Ba2SrWO6 (C2/m, #12) by r²SCAN+rVV10 => mean atomic volume 15.7 Å³ per atom
(100) BaAl11 surface (I4_1/amd, #141) by DFT-r2SCAN => work function Φ 3.25 eV
ordered Mg0.5Hg0.5Se (I-42d, #122) by r²SCAN+rVV10 => elongation of the equilibrium crystal habit 1.07, flatness of the equilibrium crystal shape 1, fraction of the Wulff shape covered by the predominant {hkl} family 61 %, area-weighted mean surface energy from the Wulff construction 0.46 J m⁻², formation energy of a 5-nanometer particle -0.725 eV/atom, Wulff crystal sphericity 0.924
(0001) Ti2IrGa3 surface (P6_3/mmc, #194) by DFT-r2SCAN => meta-GGA (r2SCAN) adsorption energy for *H -0.53 eV, r²SCAN adsorption energy of OH -1.535 eV, E_ads(H) − E_ads(OH) (r²SCAN) 1.01 eV
Th4Ru7Sb6 (Im-3m, #229) by DFT-r2SCAN => theoretical band-gap energy 0.00 eV
SrMg8Ga4 (I4/mmm), interstitial F by DFT-r2SCAN => binding energy of a single interstitial F atom 5.01 eV, relaxation volume Ω_rel of an interstitial fluorine atom 0.6 Å³, F-induced change in net cell magnetic moment (one atom added) 0.00 μB
(221) Sm3GaC surface (Pm-3m, #221) by DFT-r2SCAN => specific surface energy 1.10 J m⁻²
Ba16Zr3Ti12WO48 (R3m, #160) by DFT-r2SCAN (remark: the magnetic order is undecided) => net magnetization 0.02 Bohr magnetons per atom
Y2ReAl3 (P63/mmc), (20-21) surface by r²SCAN+rVV10 => specific surface energy 1.85 J m⁻²
(116) CePt2Be2N surface (I4/mmm, #139) by DFT-PBEsol => work function Φ 3.89 eV
AgZn2GaS4 (I-4) by DFT-r2SCAN => G 28 GPa, E 75 GPa
CsAu3Ga2 (Pnma, #62) by DFT-r2SCAN => mean atomic volume 22.9 Å³ per atom [experiment: volume = 22.58 Å³/atom (293 K, diffraction)]
B2 NiAl (Pm-3m), (110) surface by RPA, on RPBE's structures => H adsorption energy (RPA) -0.27 eV, CO adsorption energy (RPA) -0.73 eV, E_ads(H) − E_ads(CO) (RPA) 0.46 eV
Al2GeTe (I-42d, #122), Mg replacing Al by r²SCAN, against HSE06's band edges => depth of the defect's deepest level from the nearer band edge 0.50 eV, magnesium acceptor ionization energy 0.50 eV
Sc6Pt5 (Immm, #71) by r²SCAN+rVV10 => net magnetization 0.00 Bohr magnetons per atom
(321) Hf2Al surface (I4/mcm, #140) by DFT-PBEsol => work function Φ 3.96 eV
Rb4CaBr6 (R-3c, #167) by DFT-r2SCAN => ρ 3.43 g/cm3, formation energy with respect to competing phases -11 meV atom⁻¹, cohesive energy (E_coh) 3.29 eV/atom
TaCuGa2 (P4/mmm) by DFT-r2SCAN => net magnetization 0.00 Bohr magnetons per atom
(11-3) ZrNi3Si2 surface (C2/m, #12) by RPBE => H adsorption energy (RPBE) -0.62 eV, ΔE_ads(OH) at the RPBE level -0.88 eV, E_ads(H) − E_ads(OH) (RPBE) 0.26 eV
BaTi2O5 (Pnma, #62), neutral O-site vacancy, O-rich limit by r²SCAN+U => formation enthalpy 5.81 eV
ordered BiSbTe1.5Se1.5 (R3m, #160) by r²SCAN+rVV10 => ρ 6.86 g/cm3, formation energy with respect to competing phases 2 meV atom⁻¹, cohesive energy (E_coh) 2.92 eV/atom
BeZnGe2As4 (I-4, #82) by DFT-HSE06 => ΔHf -0.23 eV/atom
Mg7Ga (P-3m1), no spin by DFT-r2SCAN => ΔHf -0.03 eV/atom
CsDyHgTe3 (Cmcm, #63) by r²SCAN+rVV10 => ΔHf -1.19 eV/atom